LiSrSbS3 (No. 14) was studied in Boltzmann equation in r2SCAN, where its relative coherence contribution to the lattice thermal conductivity at 300 K (BTE, r2SCAN) equals 14.13 %, its r2SCAN Boltzmann-transport lattice thermal conductivity anisotropy (highest/lowest direction) at 300 K equals 1.29, its minimum over directions of the lattice thermal conductivity κl at 300 K from r2SCAN Boltzmann transport equals 1.23 W/m·K, its mean fractional phonon linewidth at T = 300 K from r²SCAN Boltzmann transport calculations equals 3.65 % and its r2SCAN direction-averaged lattice thermal conductivity κL at 300 K equals 1.37 W/m·K. Cu2CdSiS4 (Pmn21) (temperature: 300, mass of: Si, mass: 118.7) was studied in Boltzmann equation in r2SCAN, with Si's mass set to 118.7, where its share of κ_lat due to interband phonon tunnelling at 300 K (r2SCAN, Boltzmann equation, mass substitution on one element) equals 3.00 %, its relative weight of four-phonon processes in the scattering of heat-conducting phonons at 300 K after changing the mass of one atomic species (r2SCAN Boltzmann transport) equals 14.0 %, its phonon mean free path at 50% cumulative lattice thermal conductivity at 300 K (BTE, r2SCAN, one element's mass changed) equals 140.1 nm, its lattice thermal conductivity along the a axis at 300 K from the Boltzmann transport equation in r2SCAN with the atomic mass of one element changed equals 4.64 W/m·K, its b-direction κph at 300 K from the Peierls–Boltzmann equation at the r²SCAN level, with one element assigned a different atomic mass equals 3.89 W/m·K and its κL along c at 300 K (r2SCAN BTE, mass of one atomic species changed) equals 5.09 W/m·K. Within DD-RSH-CAM with spin-orbit coupling, sulvanite Cu3VS4 (P-43m) is found to have a theoretical bandgap of 2.64 eV. When it is measured, the band gap is 1.55 eV (powder, optical spectroscopy). HgGa4As4Se (R3m) (temperature: 300) was studied in DFT-HSE06, where its phonon thermal conductivity in the direction of highest conductivity at 300 K from HSE06 Boltzmann transport calculations equals 7.46 W/m·K, its isotopically pure mean κL at 300 K (HSE06, BTE) equals 5.83 W/m·K, its relative contribution of four-phonon processes to the scattering of heat-carrying modes at 300 K, from the Boltzmann transport equation with HSE06 equals 17.4 %, its κ-weighted median phonon MFP (HSE06, BTE, 300 K) equals 28.6 nm, its lattice thermal conductivity along the a axis at 300 K from the Boltzmann transport equation with HSE06 equals 7.46 W/m·K and its lattice thermal conductivity κb at 300 K from HSE06 BTE calculations equals 7.46 W/m·K. Within DFT-r2SCAN, NaScTe2 (No. 166) is found to have a cell volume per atom of 28.9 Å³ per atom. Within r2SCAN+U+rVV10, the (20-21) surface of Ca3Fe3SbSi2O14 (P321) (remark: may be polar) is found to have a surface energy per unit area of 1.36 J/m². Cu3NbTe2Se2 (No. 35) was studied in DFT-r2SCAN, where its mass density equals 5.89 g/cm³, its decomposition energy (negative if stable) equals 2 meV/atom and its cohesive energy per atom equals 3.94 eV atom⁻¹. Within r2SCAN+rVV10, HgTi5S8 (C2/m) is found to have a mass density of 4.42 g/cm³, a decomposition energy (negative if stable) of 37 meV/atom, a cohesive energy per atom of 5.05 eV atom⁻¹ and a DOS at the Fermi level of 0.46 per eV per atom. Within DFT-r2SCAN, Cu5Au (No. 65) (wavelength: 1550, thickness: 10) is found to have a minimum plasma energy over polarizations of 7.96 eV, a median-to-maximum ratio of the plasma frequencies along the three principal axes of 0.97, a reflectance (1550 nm) of 96 %, a plasmonic quality factor −ε1/ε2 at 1550 nm of 4.61, a CIELAB L* of 85 and an a* (CIE 1976 L*a*b*) of 0.00. BIBO (BiB3O6) was studied in DFT-r2SCAN, where its cell volume per atom equals 11.4 Å³ per atom. In experiments on it, the volume is 11.13 Å³/atom (diffraction). The (116) face of NdCu2Ge2 (No. 139) was studied in DFT-r2SCAN, where its workfunction equals 3.87 eV. Co2Ga2Ge (No. 164) was studied in DFT-r2SCAN, where its theoretical bandgap equals 0.00 eV.